compound; symmetry; system; functional; vacuum work function [eV]; lab value
(010) Hf6ReZn5 surface; Cmmm; -; GGA-PBEsol; 4.4; -
(10-1) FeCoP2 surface; P2_1/m; NM calculation; r²SCAN; 5.3; -
SmAu4Si2; Cmmm; (151) surface; r²SCAN; 4.5; -
(0001) Mn2Co8Pt10B surface; R-3m; -; r²SCAN; 5.0; -
(100) Mg6Rh surface; Cmcm; -; r²SCAN; 3.4; -
(10-2) Ti6Ru6OsAl surface; C2/m; -; r²SCAN; 4.6; -
(10-11) BaEuO2 surface; R-3m; -; r²SCAN; 2.7; -
(10-11) Ca3Ir2 surface; R-3; -; r²SCAN; 3.0; -
(221) TiTa3Si2 surface; Cmmm; -; r²SCAN; 3.9; -
(001) Sc5Te4Se4 surface; P-1; -; r²SCAN+rVV10; 6.8; -
(201) LiThCu4 surface; Cmmm; -; r²SCAN; 3.3; -
Sc3TlSb2Te2; R-3m; (0001) surface; r²SCAN; 3.2; -
(311) ScNiIn surface; Pmma; NM calculation; r²SCAN; 4.0; -
(112) HfPt2 surface; I4/mmm; -; r²SCAN; 4.5; -
(100) Tm3Pd3Ga8 surface; Immm; -; r²SCAN; 4.2; -
PdTe2; P-3m1; (0001) surface; r²SCAN+D4; 4.8; -
Co23OsPt8; Amm2; (010) surface; r²SCAN; 4.9; -
(20-21) LiTa2B6 surface; P6/mmm; -; r²SCAN; 4.4; -
(116) ThZrBi surface; I4/mmm; -; r²SCAN+rVV10; 3.2; -
Nb4C3; C2/c; (13-1) surface; r²SCAN+rVV10; 3.5; -
Y2RuIr; Fm-3m; (111) surface; r²SCAN; 3.4; -
(01-11) diyttrium carbide surface; P-3m1; -; r²SCAN; 3.0; Y2C (R-3m): work function 2.9 eV (polycrystal, photoelectron spectroscopy)
VZn; Cmme; (001) surface; r²SCAN; 5.0; -
(100) ScZrTe4 surface; P2/m; -; r²SCAN+rVV10; 5.7; -